Relaxed structures from a DFT study of interstitial Au in ZrSiO4 (I41/amd)

They can include metastable forms and reference structures, such as a clean host or a free molecule. Learned potentials proposed many of the starting structures, and made any amorphous part.

A periodic cell (AuO64Si16Zr16, charge +3), relaxed in r2SCAN with forces of up to 0.35 eV/Å left:
97
Lattice="6.6226 -6.6226 5.988 6.6226 6.6226 5.988 -6.6226 -6.6226 5.988" pbc="T T T"
Au 1.67 0.22 1.597
O 1.217 -1.886 2.686
O -1.23 -1.751 2.67
Si -0.01 -1.726 3.754
Zr 3.438 1.716 3.808
O 3.287 -0.447 4.104
O 3.379 -2.896 4.212
O 0.015 -0.423 4.734
O -0.007 -2.892 4.869
Zr 0.05 -4.984 5.229
Si 3.309 -1.629 5.247
O -2.003 -4.837 5.581
O 2.082 1.643 5.591
O 2.108 -4.969 5.683
O 4.539 -4.993 5.673
O -4.464 -4.845 5.665
O 4.523 1.663 5.671
O 2.085 -1.642 6.306
O 4.529 -1.593 6.311
Si -3.157 -4.773 6.652
Zr 6.618 -1.634 6.73
Si 3.269 1.66 6.72
Zr 6.449 4.764 6.721
Si 3.321 -4.954 6.76
Zr -0.001 -1.681 6.758
O 6.498 -3.74 7.084
O 6.623 2.797 7.135
O -0.018 -6.195 7.159
O 0.015 -3.751 7.191
O 6.637 0.403 7.161
O 6.331 -6.215 7.297
O -3.01 -6.147 7.705
O 3.354 -6.166 7.839
O 3.327 -3.73 7.829
O 3.272 0.45 7.797
O 3.267 2.887 7.782
O -3.22 -3.723 7.854
Si 0.018 -4.981 8.232
Si 6.373 -4.811 8.239
Zr 3.299 -1.634 8.234
Si 6.633 1.602 8.243
Zr -3.167 -8.478 8.324
Zr 3.29 -8.257 8.258
O 7.832 -1.694 8.647
O -1.179 -8.302 8.669
O 1.235 -8.256 8.652
O 5.387 -1.707 8.677
O -1.225 -1.637 8.693
O 1.218 -1.624 8.682
O 7.858 -5.015 9.004
O -1.195 -4.988 9.327
O 1.218 -4.989 9.32
O 5.407 1.64 9.279
O 7.851 1.631 9.315
O 5.357 -4.816 9.429
Si 0.044 -8.275 9.735
Si 6.621 -1.691 9.733
Zr 3.333 1.699 9.677
Zr 3.25 -4.943 9.774
Si 0.002 -1.634 9.755
Zr 9.92 1.612 9.771
O 3.304 -9.469 10.14
O 3.318 -7.031 10.171
O 9.9 -2.88 10.174
O 3.194 -2.84 10.227
O 3.362 -0.38 10.185
O 9.913 -0.445 10.167
O 0.021 -9.499 10.785
O 0.011 -7.063 10.804
O -0.011 -2.889 10.811
O 6.69 -2.93 10.792
O 6.599 -0.472 10.809
O 0.001 -0.443 10.88
Zr -0.043 -11.543 11.135
Si 3.316 -8.26 11.232
Zr 0.014 -5.013 11.226
Si 9.882 -1.655 11.233
Si 3.336 -1.595 11.239
Zr 6.566 -4.998 11.322
O 2.072 -4.978 11.678
O 4.512 -4.98 11.699
O 2.095 -8.293 12.305
O 4.536 -8.271 12.307
O 4.515 -1.741 12.334
O 11.104 -1.682 12.302
O 8.691 -1.629 12.315
O 2.065 -1.443 12.36
Si 3.288 -5.011 12.745
Zr 6.642 -1.661 12.715
O 6.613 -6.196 13.147
O 6.626 -3.758 13.162
O 3.29 -6.204 13.826
O 3.283 -3.796 13.825
Zr 3.312 -8.249 14.228
Si 6.622 -4.983 14.225
O 5.393 -4.972 15.292
O 7.829 -4.987 15.308

A periodic cell (AuO64Si16Zr16, charge +3, atomic moments summing to 1.9 μB), relaxed in r2SCAN with forces of up to 0.38 eV/Å left:
97
Lattice="6.6226 -6.6226 5.988 6.6226 6.6226 5.988 -6.6226 -6.6226 5.988" pbc="T T T"
Au 1.654 0.135 1.502
O -1.226 -1.738 2.661
O 1.233 -1.66 2.676
Si -0.04 -1.655 3.762
Zr 3.407 1.701 3.805
O 3.307 -0.448 4.109
O 3.353 -2.888 4.19
O 0.042 -2.87 4.811
O -0.03 -0.4 4.777
Zr 0.044 -4.969 5.216
Si 3.309 -1.633 5.242
O 4.499 -4.972 5.648
O -2.036 -4.82 5.56
O 2.088 1.639 5.61
O 2.088 -4.976 5.672
O 4.531 1.66 5.671
O -4.514 -4.994 5.871
O 2.085 -1.639 6.302
O 4.531 -1.613 6.305
Si -3.097 -4.821 6.725
Zr 6.62 -1.629 6.74
Si 3.284 1.651 6.721
Zr 6.424 4.789 6.671
Si 3.296 -4.966 6.752
Zr 0 -1.656 6.756
O 6.508 -3.721 7.113
O 6.638 2.834 7.145
O -0.025 -6.182 7.155
O 6.24 -6.159 7.243
O -0.003 -3.742 7.169
O 6.638 0.422 7.151
O -2.933 -6.159 7.741
O 3.332 -6.183 7.826
O 3.311 -3.744 7.813
O 3.286 0.44 7.803
O 3.278 2.873 7.792
O -3.2 -3.721 7.87
Si 0.011 -4.965 8.229
Zr 3.307 -1.659 8.226
Si 6.634 1.62 8.23
Zr -3.116 -8.458 8.308
Zr 3.283 -8.273 8.256
Si 6.405 -4.821 8.258
O -1.156 -8.315 8.676
O 1.244 -8.253 8.657
O 5.39 -1.674 8.673
O 7.832 -1.67 8.653
O -1.224 -1.616 8.677
O 1.223 -1.635 8.678
O 7.822 -4.993 9.11
O -1.193 -4.97 9.333
O 1.22 -4.978 9.309
O 5.405 1.643 9.267
O 7.848 1.652 9.303
O 5.344 -4.819 9.424
Si 0.062 -8.281 9.749
Si 6.619 -1.665 9.735
Si -0.001 -1.634 9.739
Zr 3.346 1.661 9.665
Zr 3.264 -4.969 9.765
Zr 9.915 1.616 9.752
O 3.258 -9.518 10.168
O 3.327 -7.067 10.164
O 3.261 -2.87 10.171
O 9.887 -2.88 10.167
O 3.34 -0.401 10.205
O 9.911 -0.442 10.165
O 0.04 -9.504 10.801
O 0.018 -7.063 10.806
O -0.043 -2.889 10.79
O 6.674 -2.895 10.803
O 6.602 -0.444 10.806
O -0.001 -0.448 10.872
Zr -0.101 -11.544 11.18
Si 3.311 -8.288 11.236
Zr 0.016 -5.005 11.216
Si 3.347 -1.656 11.22
Si 9.867 -1.659 11.221
Zr 6.581 -4.961 11.308
O 2.081 -4.973 11.667
O 4.523 -4.978 11.702
O 2.097 -8.295 12.316
O 4.541 -8.295 12.298
O 2.073 -1.658 12.305
O 4.534 -1.739 12.32
O 11.085 -1.697 12.293
O 8.686 -1.63 12.315
Si 3.295 -5.003 12.74
Zr 6.647 -1.65 12.715
O 6.643 -6.183 13.166
O 6.652 -3.747 13.178
O 3.291 -6.201 13.82
O 3.29 -3.788 13.826
Zr 3.309 -8.249 14.227
Si 6.645 -4.971 14.246
O 5.4 -4.962 15.299
O 7.839 -4.984 15.359

A periodic cell (AuO64Si16Zr16, charge +1), relaxed in r2SCAN with forces of up to 0.34 eV/Å left:
97
Lattice="6.6226 -6.6226 5.988 6.6226 6.6226 5.988 -6.6226 -6.6226 5.988" pbc="T T T"
Au 1.646 0.21 1.498
O 1.213 -1.903 2.681
O -1.221 -1.718 2.653
Si -0.013 -1.715 3.742
Zr 3.324 1.679 3.782
O 3.263 -0.46 4.099
O 3.354 -2.901 4.18
O 0.012 -0.436 4.744
O -0.026 -2.891 4.85
Zr 0.031 -4.974 5.224
Si 3.3 -1.649 5.224
O 4.522 -4.971 5.641
O -2.023 -4.863 5.591
O -4.449 -4.77 5.587
O 2.097 -4.986 5.655
O 2.082 1.627 5.657
O 4.51 1.617 5.653
O 2.08 -1.657 6.294
O 4.524 -1.62 6.289
Si 3.312 -4.974 6.731
Si -3.201 -4.831 6.665
Zr -0.008 -1.661 6.734
Zr 6.617 -1.651 6.721
Si 3.293 1.632 6.735
Zr 6.528 4.795 6.709
O 6.576 -3.728 7.124
O 6.563 2.796 7.122
O -0.018 -6.189 7.155
O 6.268 -6.147 7.249
O -0.004 -3.745 7.178
O 6.64 0.398 7.152
O -2.974 -6.153 7.71
O 3.311 -6.19 7.805
O -3.283 -3.732 7.838
O 3.297 -3.747 7.784
O 3.301 0.422 7.816
O 3.302 2.863 7.791
Zr -3.231 -8.454 8.248
Zr 3.3 -8.28 8.24
Si -0.019 -4.973 8.23
Zr 3.301 -1.665 8.226
Si 6.624 1.605 8.229
Si 6.493 -4.826 8.296
O 1.225 -8.279 8.649
O -1.203 -8.308 8.654
O 1.214 -1.655 8.667
O 5.393 -1.663 8.651
O 7.832 -1.678 8.664
O -1.229 -1.623 8.671
O -1.23 -4.972 9.319
O 1.197 -4.985 9.305
O 5.408 1.62 9.284
O 7.851 1.654 9.287
O 5.316 -4.864 9.37
O 7.74 -4.763 9.376
Si 0.017 -8.292 9.72
Zr 3.263 -4.975 9.739
Si 6.608 -1.658 9.732
Si -0.005 -1.648 9.738
Zr 9.93 1.616 9.738
Zr 3.323 1.666 9.7
O 3.331 -9.477 10.113
O 3.319 -2.89 10.11
O 3.301 -7.053 10.156
O 9.924 -2.889 10.166
O 9.92 -0.453 10.162
O 3.285 -0.438 10.216
O -0.007 -9.513 10.781
O 0 -7.074 10.787
O -0.06 -2.902 10.781
O 6.586 -2.852 10.836
O 6.613 -0.43 10.794
O 0.03 -0.46 10.863
Zr -0.03 -11.565 11.18
Si 3.309 -8.282 11.216
Zr -0.012 -5.007 11.206
Si 3.307 -1.716 11.22
Si 9.901 -1.67 11.229
Zr 6.588 -4.957 11.253
O 2.065 -4.969 11.664
O 4.506 -5.004 11.665
O 2.085 -8.305 12.286
O 4.525 -8.288 12.295
O 2.082 -1.901 12.281
O 4.518 -1.72 12.306
O 8.692 -1.657 12.299
O 11.12 -1.688 12.296
Si 3.292 -5.019 12.722
Zr 6.616 -1.658 12.712
O 6.615 -6.2 13.133
O 6.615 -3.758 13.159
O 3.273 -6.228 13.797
O 3.353 -3.828 13.827
Zr 3.302 -8.272 14.222
Si 6.622 -4.991 14.213
O 5.406 -5.006 15.298
O 7.833 -4.997 15.291

A periodic cell (AuO64Si16Zr16, charge -1), relaxed in r2SCAN with forces of up to 0.16 eV/Å left:
97
Lattice="6.6226 -6.6226 5.988 6.6226 6.6226 5.988 -6.6226 -6.6226 5.988" pbc="T T T"
Au 1.496 0.12 2.216
O -1.19 -1.651 2.666
O 1.237 -2.247 2.779
Si 0.034 -1.726 3.747
Zr 3.329 1.655 3.738
O 3.404 -2.885 4.169
O 3.453 -0.448 4.191
O 0.056 -0.455 4.792
O -0.105 -2.876 4.895
Zr -0.02 -4.948 5.237
Si 3.363 -1.671 5.243
O -2.093 -4.868 5.585
O 4.443 -4.884 5.576
O 2.087 1.613 5.645
O -4.517 -5.017 5.681
O 2.049 -4.959 5.66
O 4.518 1.647 5.667
O 2.113 -1.678 6.284
O 4.554 -1.665 6.343
Si -3.248 -4.994 6.726
Si 3.284 -4.964 6.714
Zr 0.006 -1.645 6.728
Zr 6.639 -1.619 6.731
Si 3.294 1.638 6.731
Zr 6.624 4.943 6.741
O 6.079 -5.996 7.038
O 6.584 -3.658 7.122
O 6.549 2.85 7.106
O 0.01 -6.167 7.167
O -0.018 -3.73 7.187
O 6.626 0.443 7.159
O -2.752 -6.191 7.716
O 3.279 -6.192 7.781
O -3.328 -3.774 7.811
O 3.301 -3.756 7.794
O 3.304 0.423 7.811
O 3.285 2.866 7.794
Zr -3.243 -8.356 8.229
Zr 3.336 -8.284 8.227
Si -0.017 -4.954 8.243
Si 6.49 -4.835 8.23
Zr 3.325 -1.67 8.23
Si 6.609 1.671 8.223
O -1.164 -8.312 8.644
O 1.259 -8.25 8.656
O -1.211 -1.626 8.671
O 1.233 -1.647 8.653
O 5.411 -1.64 8.668
O 7.848 -1.624 8.683
O 1.214 -4.971 9.302
O 7.822 1.637 9.299
O 5.384 1.671 9.278
O -1.2 -4.895 9.357
O 5.323 -4.911 9.35
O 7.676 -4.467 9.422
Si 0.041 -8.27 9.724
Zr 3.278 -4.983 9.732
Si 0.018 -1.638 9.734
Si 6.62 -1.628 9.749
Zr 3.3 1.648 9.737
Zr 9.909 1.653 9.719
O 3.307 -9.494 10.139
O 3.331 -2.898 10.114
O 3.327 -7.066 10.155
O 9.962 -2.877 10.152
O 3.326 -0.46 10.181
O 9.943 -0.439 10.166
O 0.031 -9.484 10.788
O 0.01 -7.046 10.79
O 0.007 -2.866 10.792
O 0.046 -0.433 10.825
O 6.613 -0.397 10.806
O 6.55 -2.795 10.877
Zr -0.06 -11.564 11.224
Si 3.322 -8.288 11.226
Zr -0.015 -4.949 11.224
Zr 6.596 -4.915 11.23
Si 3.328 -1.713 11.221
Si 9.942 -1.664 11.226
O 2.08 -4.978 11.659
O 4.517 -5.002 11.662
O 2.098 -8.289 12.294
O 4.527 -8.276 12.314
O 2.108 -1.831 12.269
O 4.544 -1.736 12.293
O 8.717 -1.665 12.287
O 11.154 -1.683 12.301
Si 3.303 -5.009 12.727
Zr 6.625 -1.634 12.729
O 6.629 -6.19 13.146
O 6.643 -3.749 13.154
O 3.281 -6.227 13.795
O 3.353 -3.807 13.809
Zr 3.317 -8.298 14.226
Si 6.629 -4.974 14.219
O 5.405 -4.991 15.286
O 7.845 -4.973 15.292

A periodic cell (AuO64Si16Zr16, charge -3), relaxed in r2SCAN with forces of up to 0.21 eV/Å left:
97
Lattice="6.6226 -6.6226 5.988 6.6226 6.6226 5.988 -6.6226 -6.6226 5.988" pbc="T T T"
O 1.223 -1.897 2.695
O -1.209 -1.646 2.675
Zr 3.29 1.695 3.697
Si 0.014 -1.711 3.751
O 3.268 -2.803 4.104
O 3.323 -0.405 4.123
O 0.043 -0.469 4.79
O -0.008 -2.903 4.854
Si 3.307 -1.625 5.212
Zr 0.145 -4.996 5.295
O 4.536 -4.539 5.396
O -2 -4.964 5.55
O -4.367 -4.697 5.551
O 2.275 -5.049 5.682
O 2.079 1.632 5.671
O 4.525 1.592 5.739
O 2.094 -1.683 6.3
O 4.528 -1.626 6.283
Si 3.663 -5.062 6.732
Zr -0.007 -1.698 6.748
Zr 6.627 -1.658 6.727
Zr 6.56 4.93 6.748
Si -3.11 -4.997 6.773
Si 3.281 1.618 6.755
O 0.185 -6.224 7.125
O 5.358 -5.789 7.056
O -0.118 -3.794 7.17
O 6.605 -3.682 7.183
O 6.681 0.414 7.177
O 6.611 2.849 7.159
Au -4.964 -6.297 7.483
O 3.131 -6.224 7.842
O 3.433 -3.797 7.798
O -3.293 -3.679 7.786
O 3.272 0.391 7.822
O 3.288 2.855 7.812
O -2.04 -5.781 7.912
Zr -3.252 -8.322 8.218
Zr 3.304 -8.269 8.242
Si -0.349 -5.06 8.234
Si 6.425 -5 8.196
Zr 3.317 -1.702 8.219
Si 6.647 1.637 8.241
O -1.177 -8.33 8.653
O 1.246 -8.306 8.671
O 1.217 -1.681 8.669
O -1.216 -1.626 8.685
O 5.395 -1.632 8.652
O 7.84 -1.645 8.672
O 1.039 -5.047 9.282
O 5.421 1.631 9.273
O 7.864 1.669 9.321
O 5.314 -4.967 9.418
O 7.678 -4.699 9.419
O -1.223 -4.535 9.57
Si 0.03 -8.276 9.732
Zr 3.169 -4.994 9.676
Si 6.61 -1.652 9.728
Zr 9.967 1.697 9.729
Si 0.005 -1.624 9.757
Zr 3.345 1.67 9.752
O 3.394 -9.446 10.111
O 3.318 -2.901 10.114
O 9.871 -2.852 10.148
O 3.29 -7.044 10.178
O 3.267 -0.468 10.18
O 9.982 -0.424 10.177
O 0.06 -9.473 10.807
O -0.048 -7.045 10.78
O 6.54 -2.823 10.844
O -0.012 -0.401 10.842
O 6.644 -0.422 10.779
O 0.043 -2.801 10.866
Si 3.323 -8.276 11.228
Zr 6.587 -4.954 11.208
Zr -0.031 -4.923 11.223
Si 3.295 -1.71 11.219
Si 9.903 -1.656 11.224
Zr 0.025 -11.546 11.271
O 2.07 -4.953 11.636
O 4.513 -4.991 11.683
O 2.093 -8.269 12.284
O 4.539 -8.258 12.303
O 2.086 -1.896 12.275
O 8.688 -1.685 12.285
O 11.108 -1.709 12.303
O 4.52 -1.647 12.293
Si 3.288 -4.986 12.715
Zr 6.629 -1.645 12.717
O 6.663 -6.231 13.135
O 6.648 -3.765 13.144
O 3.253 -6.209 13.778
O 3.32 -3.775 13.798
Zr 3.308 -8.277 14.226
Si 6.653 -5.002 14.2
O 5.409 -5.028 15.215
O 7.855 -4.989 15.285

A periodic cell (AuO64Si16Zr16, charge -2, atomic moments summing to 0.8 μB), relaxed in r2SCAN with forces of up to 0.18 eV/Å left:
97
Lattice="6.6226 -6.6226 5.988 6.6226 6.6226 5.988 -6.6226 -6.6226 5.988" pbc="T T T"
Au 1.52 0.123 2.275
O -1.188 -1.661 2.686
O 1.276 -2.254 2.817
Si 0.055 -1.713 3.749
Zr 3.302 1.661 3.719
O 3.424 -2.901 4.169
O 3.482 -0.479 4.182
O 0.053 -0.45 4.807
O -0.102 -2.871 4.899
Zr -0.028 -4.942 5.236
Si 3.375 -1.683 5.238
O -2.103 -4.864 5.577
O 4.426 -4.869 5.565
O -4.524 -5.036 5.677
O 2.039 -4.955 5.665
O 2.08 1.615 5.658
O 4.531 1.624 5.698
O 2.119 -1.688 6.277
O 4.557 -1.676 6.35
Si -3.258 -5.022 6.728
Si 3.28 -4.964 6.712
Zr 0.008 -1.641 6.729
Zr 6.642 -1.621 6.732
Si 3.294 1.633 6.735
Zr 6.623 4.984 6.764
O 6.033 -5.967 7.026
O 6.591 -3.653 7.117
O 6.562 2.851 7.112
O 0.018 -6.166 7.16
O -0.021 -3.731 7.187
O 6.631 0.437 7.167
O -2.729 -6.238 7.666
O 3.269 -6.191 7.781
O -3.32 -3.78 7.79
O 3.3 -3.756 7.793
O 3.294 0.417 7.817
O 3.283 2.865 7.796
Zr -3.233 -8.36 8.225
Zr 3.343 -8.284 8.219
Si -0.018 -4.958 8.244
Si 6.493 -4.844 8.224
Zr 3.324 -1.67 8.229
Si 6.609 1.672 8.22
O -1.153 -8.32 8.642
O 1.237 -1.641 8.644
O 1.266 -8.251 8.66
O -1.212 -1.63 8.668
O 5.409 -1.645 8.671
O 7.845 -1.612 8.681
O 1.221 -4.978 9.294
O 5.309 -4.925 9.342
O 7.818 1.637 9.303
O 5.382 1.672 9.276
O -1.194 -4.909 9.353
O 7.624 -4.399 9.433
Si 0.047 -8.269 9.727
Zr 3.276 -4.985 9.731
Si 0.022 -1.641 9.728
Si 6.619 -1.625 9.749
Zr 3.294 1.646 9.736
Zr 9.903 1.654 9.717
O 3.303 -9.497 10.14
O 3.323 -2.899 10.114
O 9.935 -2.844 10.143
O 3.328 -7.07 10.155
O 3.342 -0.464 10.18
O 9.938 -0.42 10.168
O 0.033 -9.486 10.787
O 0.02 -7.048 10.794
O 0.035 -2.875 10.767
O 0.041 -0.427 10.806
O 6.608 -0.388 10.799
O 6.536 -2.776 10.891
Zr -0.072 -11.573 11.233
Si 3.324 -8.292 11.226
Zr -0.03 -4.935 11.224
Zr 6.602 -4.898 11.221
Si 3.335 -1.715 11.224
Si 9.928 -1.647 11.227
O 2.081 -4.984 11.657
O 4.519 -5.004 11.661
O 2.102 -8.293 12.294
O 4.529 -8.276 12.312
O 2.131 -1.804 12.283
O 4.558 -1.769 12.287
O 8.7 -1.66 12.285
O 11.127 -1.66 12.309
Si 3.303 -5.016 12.723
Zr 6.625 -1.628 12.73
O 6.625 -6.192 13.15
O 6.642 -3.748 13.157
O 3.281 -6.233 13.79
O 3.358 -3.815 13.806
Zr 3.315 -8.309 14.232
Si 6.629 -4.976 14.22
O 5.403 -4.988 15.283
O 7.846 -4.969 15.289

A periodic cell (AuO64Si16Zr16, atomic moments summing to 0.8 μB), relaxed in r2SCAN with forces of up to 0.20 eV/Å left:
97
Lattice="6.6226 -6.6226 5.988 6.6226 6.6226 5.988 -6.6226 -6.6226 5.988" pbc="T T T"
Au 1.517 0.097 2.212
O -1.196 -1.663 2.658
O 1.241 -2.126 2.77
Si -0.001 -1.727 3.76
Zr 3.36 1.682 3.764
O 3.405 -2.889 4.173
O 3.414 -0.445 4.172
O 0.045 -0.446 4.777
O -0.097 -2.885 4.888
Zr -0.008 -4.96 5.237
Si 3.352 -1.664 5.24
O -2.084 -4.876 5.593
O 4.472 -4.922 5.605
O 2.093 1.628 5.638
O -4.525 -5.007 5.696
O 2.061 -4.964 5.662
O 4.522 1.653 5.67
O 2.104 -1.676 6.282
O 4.549 -1.648 6.333
Si -3.246 -4.96 6.715
Si 3.29 -4.967 6.722
Zr 0.006 -1.648 6.738
Zr 6.635 -1.612 6.729
Si 3.293 1.642 6.736
Zr 6.594 4.911 6.714
O 6.176 -6.028 7.088
O 6.561 -3.656 7.112
O 6.564 2.851 7.116
O -0.016 -6.175 7.166
O -0.007 -3.735 7.183
O 6.631 0.445 7.159
O -2.873 -6.197 7.721
O 3.292 -6.19 7.791
O -3.313 -3.767 7.819
O 3.303 -3.752 7.795
O 3.3 0.425 7.811
O 3.288 2.87 7.797
Zr -3.2 -8.397 8.23
Zr 3.325 -8.279 8.232
Si -0.011 -4.957 8.239
Si 6.464 -4.804 8.233
Zr 3.321 -1.666 8.23
Si 6.612 1.665 8.227
O -1.159 -8.308 8.644
O 1.256 -8.249 8.651
O -1.216 -1.63 8.668
O 1.231 -1.645 8.654
O 5.407 -1.644 8.668
O 7.847 -1.636 8.673
O 1.212 -4.976 9.304
O -1.202 -4.913 9.346
O 5.389 1.661 9.283
O 7.83 1.667 9.299
O 5.32 -4.892 9.357
O 7.702 -4.554 9.373
Si 0.046 -8.269 9.726
Zr 3.27 -4.979 9.734
Si 0.013 -1.638 9.728
Si 6.623 -1.635 9.741
Zr 3.303 1.648 9.727
Zr 9.916 1.641 9.733
O 3.306 -9.498 10.143
O 3.313 -2.893 10.126
O 3.326 -7.064 10.156
O 9.958 -2.873 10.155
O 3.327 -0.451 10.183
O 9.937 -0.439 10.162
O 0.033 -9.486 10.785
O 0.009 -7.046 10.791
O -0.001 -2.869 10.789
O 0.03 -0.44 10.83
O 6.62 -0.408 10.803
O 6.583 -2.821 10.853
Zr -0.046 -11.562 11.21
Si 3.32 -8.287 11.226
Zr -0.005 -4.961 11.224
Zr 6.594 -4.926 11.243
Si 3.322 -1.701 11.224
Si 9.934 -1.657 11.226
O 2.08 -4.975 11.66
O 4.519 -5.004 11.666
O 2.096 -8.29 12.294
O 4.53 -8.275 12.31
O 2.102 -1.787 12.286
O 4.548 -1.74 12.291
O 8.716 -1.66 12.291
O 11.149 -1.68 12.297
Si 3.303 -5.014 12.726
Zr 6.636 -1.639 12.716
O 6.63 -6.187 13.139
O 6.64 -3.749 13.155
O 3.28 -6.223 13.8
O 3.348 -3.811 13.81
Zr 3.312 -8.288 14.22
Si 6.63 -4.976 14.219
O 5.405 -4.987 15.286
O 7.842 -4.974 15.299

A periodic cell (AuO64Si16Zr16, charge +2, atomic moments summing to 0.9 μB), relaxed in r2SCAN with forces of up to 0.36 eV/Å left:
97
Lattice="6.6226 -6.6226 5.988 6.6226 6.6226 5.988 -6.6226 -6.6226 5.988" pbc="T T T"
Au 1.646 0.233 1.492
O 1.213 -1.787 2.667
O -1.231 -1.739 2.658
Si -0.025 -1.697 3.746
Zr 3.361 1.691 3.799
O 3.274 -0.455 4.093
O 3.346 -2.898 4.176
O 0.005 -2.89 4.831
O -0.015 -0.429 4.756
Zr 0.046 -4.978 5.215
Si 3.299 -1.644 5.222
O 4.517 -4.981 5.645
O -2.012 -4.841 5.571
O 2.083 1.631 5.635
O 2.097 -4.986 5.655
O -4.467 -4.88 5.692
O 4.517 1.631 5.659
O 2.079 -1.649 6.292
O 4.523 -1.62 6.287
Si 3.305 -4.977 6.736
Si -3.139 -4.816 6.677
Zr -0.009 -1.667 6.739
Zr 6.614 -1.643 6.722
Si 3.287 1.637 6.729
Zr 6.491 4.785 6.699
O -0.023 -6.192 7.149
O 6.545 -3.735 7.113
O 6.64 0.403 7.145
O 6.594 2.806 7.129
O -0.005 -3.749 7.172
O 6.272 -6.162 7.262
O -2.978 -6.163 7.7
O 3.316 -6.192 7.811
O 3.299 -3.75 7.789
O -3.251 -3.735 7.849
O 3.289 0.426 7.808
O 3.289 2.861 7.792
Zr 3.289 -8.284 8.244
Si -0.011 -4.977 8.225
Zr 3.302 -1.67 8.221
Si 6.625 1.604 8.225
Zr -3.197 -8.462 8.259
Si 6.432 -4.814 8.285
O 1.226 -8.276 8.646
O -1.194 -8.31 8.655
O 5.392 -1.675 8.652
O 7.831 -1.683 8.652
O -1.228 -1.62 8.674
O 1.215 -1.649 8.669
O -1.224 -4.982 9.315
O 1.198 -4.986 9.305
O 7.76 -4.878 9.271
O 5.404 1.617 9.272
O 7.848 1.65 9.288
O 5.306 -4.841 9.391
Si 0.026 -8.289 9.723
Zr 3.249 -4.978 9.747
Si 6.612 -1.668 9.727
Si -0.004 -1.644 9.74
Zr 9.921 1.614 9.74
Zr 3.331 1.653 9.685
O 3.289 -9.507 10.139
O 3.288 -2.889 10.129
O 3.306 -7.067 10.156
O 9.91 -2.887 10.166
O 9.914 -0.45 10.161
O 3.31 -0.429 10.204
O 0.006 -9.51 10.782
O 0.003 -7.072 10.789
O -0.052 -2.899 10.785
O 6.628 -2.884 10.81
O 6.61 -0.444 10.794
O 0.02 -0.454 10.868
Zr -0.067 -11.554 11.162
Si 3.305 -8.291 11.222
Zr -0.004 -5.008 11.206
Si 3.319 -1.697 11.216
Si 9.891 -1.666 11.226
Zr 6.581 -4.971 11.267
O 2.068 -4.973 11.662
O 4.51 -5.005 11.677
O 2.086 -8.308 12.297
O 4.526 -8.298 12.296
O 2.081 -1.788 12.294
O 4.526 -1.739 12.302
O 8.69 -1.653 12.303
O 11.11 -1.689 12.295
Si 3.291 -5.019 12.725
Zr 6.627 -1.661 12.706
O 6.628 -6.197 13.142
O 6.627 -3.76 13.158
O 3.275 -6.221 13.804
O 3.321 -3.817 13.82
Zr 3.304 -8.264 14.224
Si 6.629 -4.985 14.22
O 5.399 -4.992 15.291
O 7.832 -4.991 15.314

A periodic cell (AuO64Si16Zr16, charge +4, atomic moments summing to 0.9 μB), relaxed in r2SCAN:
97
Lattice="6.6226 -6.6226 5.988 6.6226 6.6226 5.988 -6.6226 -6.6226 5.988" pbc="T T T"
Au 1.671 0.173 1.518
O -1.228 -1.746 2.662
O 1.235 -1.692 2.689
Si -0.044 -1.661 3.769
Zr 3.442 1.711 3.814
O 3.309 -0.446 4.105
O 3.37 -2.893 4.206
O 0.036 -2.875 4.818
O -0.019 -0.392 4.769
Zr 0.051 -4.978 5.22
Si 3.309 -1.626 5.249
O -2.023 -4.824 5.557
O 2.085 1.641 5.585
O 2.096 -4.972 5.682
O 4.513 -5.004 5.666
O 4.531 1.675 5.675
O -4.512 -4.935 5.852
O 2.084 -1.639 6.306
O 4.53 -1.601 6.311
Si -3.097 -4.778 6.698
Zr 6.618 -1.633 6.745
Si 3.269 1.658 6.715
Zr 6.407 4.764 6.672
Si 3.303 -4.962 6.764
Zr 0.003 -1.669 6.761
O 6.457 -3.741 7.089
O 6.662 2.824 7.147
O -0.029 -6.189 7.152
O 0.004 -3.747 7.174
O 6.638 0.413 7.152
O 6.327 -6.221 7.264
O -3.005 -6.179 7.699
O 3.352 -6.178 7.838
O 3.325 -3.739 7.829
O 3.273 0.449 7.794
O 3.267 2.882 7.783
O -3.157 -3.725 7.881
Si 0.023 -4.974 8.225
Si 6.376 -4.822 8.236
Zr 3.301 -1.646 8.228
Si 6.639 1.608 8.233
Zr -3.11 -8.475 8.334
Zr 3.278 -8.263 8.261
O 7.828 -1.694 8.649
O -1.153 -8.309 8.679
O 1.243 -8.248 8.653
O 5.382 -1.694 8.679
O -1.227 -1.626 8.68
O 1.22 -1.63 8.677
O 7.886 -5.061 8.932
O -1.188 -5.003 9.324
O 1.224 -4.985 9.311
O 5.407 1.646 9.262
O 7.847 1.634 9.313
O 5.375 -4.839 9.437
Zr 3.351 1.677 9.648
Si 0.068 -8.277 9.75
Si 6.617 -1.684 9.734
Si -0.002 -1.633 9.739
Zr 3.26 -4.957 9.77
Zr 9.907 1.607 9.766
O 3.261 -9.509 10.166
O 3.325 -7.056 10.169
O 3.21 -2.851 10.215
O 9.88 -2.883 10.172
O 3.358 -0.375 10.192
O 9.905 -0.444 10.162
O 0.04 -9.503 10.797
O 0.021 -7.066 10.812
O -0.035 -2.893 10.793
O 6.688 -2.922 10.796
O 6.597 -0.462 10.807
O -0.013 -0.447 10.87
Zr -0.099 -11.542 11.152
Si 3.312 -8.279 11.238
Zr 0.025 -5.019 11.22
Si 9.857 -1.656 11.222
Si 3.349 -1.608 11.224
Zr 6.56 -4.973 11.346
O 2.077 -4.986 11.667
O 4.51 -4.966 11.71
O 2.098 -8.3 12.32
O 4.543 -8.288 12.298
O 4.518 -1.747 12.334
O 11.08 -1.692 12.291
O 8.682 -1.623 12.318
O 2.055 -1.485 12.328
Si 3.281 -5.005 12.747
Zr 6.649 -1.649 12.71
O 6.628 -6.184 13.171
O 6.642 -3.75 13.182
O 3.294 -6.199 13.827
O 3.255 -3.785 13.825
Zr 3.309 -8.248 14.226
Si 6.639 -4.973 14.249
O 5.39 -4.951 15.296
O 7.834 -4.984 15.355
